## HfFeGa5 in #123, -2.4% axial strain in the [100] direction
hybrid DFT (HSE06) results
remark: without LO-TO splitting
highest zone-center phonon frequency: 325 cm-1

## Cs2Rb2Au2HCl in #10
DFT (PBEsol) results
mean electron effective mass: 0.67 m_e

## Zr2SnSSe5 in #156
GAM results
remark: doubtful: it includes the strain energy of another functional's geometry
formation energy: -0.7 eV/atom

## Mn2RhGe in #123
WC results
calculated band gap: 0.0 eV

## Ti in P6/mmm, +1.5% uniaxial strain along [0001], other dimensions held
HSEsol results
calculated band gap: 0.0 eV
experiment: unstrained Ti (P63/mmc): band gap 0 eV (a metal, no gap)

## BaIrNiCu in #160
HISS results
bulk modulus: 88 GPa

## KBrCl2 in #194
DFT (r2SCAN) results
static dielectric constant: 6

## ilmenite-type magnesium metagermanate, -0.5% axial strain in the [0001] direction
mBJ results
calculated smallest direct gap: 6.141 eV
experiment: unstrained MgGeO3 (Pbca): optical gap 5.68 eV (polycrystal, 295 K, diffuse reflectance)